| compound | symmetry | system | functional | volume [Å3/atom] | expt. |
|---|---|---|---|---|---|
| Se6Sn7Te | C2/m, No. 12 | - | PBEsol | 27.0 | - |
| AsGa3Sb2 | I-4m2, No. 119 | - | PET-OMat-S (machine-learned potential) | 27.9 | - |
| W2O3Se3 | Cmm2 | at 1 GPa | PBE+D3(BJ) | 23.7 | - |
| CuH2KO2 | C2, No. 5 | pressure: 5 GPa | PET-OMAD-S (machine-learned potential) | 11.2 | - |
| Mn2PdZn | P4/mmm, No. 123 | +0.5% (001) biaxial strain | PBE | 14.6 | - |
| Tl3Al3P3SbAs2 | P31m | at 2 GPa | PET-MAD-S 1.6 (machine-learned potential) | 25.4 | - |
| CNZr2 | R-3m, No. 166 | +3% (0001) biaxial strain | r2SCAN | 13.1 | - |
| Ag5In3Se4 | Cm, No. 8 | - | PBEsol | 22.8 | - |
| ordered GaP0.5Sb0.5 | P-4m2, No. 115 | - | LDA | 23.6 | - |
| defect chalcopyrite CdGa2Te4 | I-4 | -1.5% uniaxial strain along [001] | PBEsol | 31.2 | unstrained CdGa2Te4 (I-4): volume = 31.32 Å³/atom (diffraction) |
| B2CLuNi2 | I4/mmm, No. 139 | - | r2SCAN | 10.4 | - |
| Al5As6Ga2InN2 | Pm, No. 6 | - | PET-MAD-S 1.6 (machine-learned potential) | 19.6 | - |
| ZrTiWN3 | P3m1 | - | MACE-MPA-0 (machine-learned potential) | 10.7 | - |
| alpha-Sn | Fd-3m | - | WC | 34.8 | volume = 34.19 Å³/atom (diffraction) |
| CrNbO6PbSr | F-43m, No. 216 | -2.25% (001) biaxial strain | PBE | 12.3 | - |
| ordered Hf0.2Zr0.8Se2 | R-3m, No. 166 | - | r2SCAN | 22.4 | - |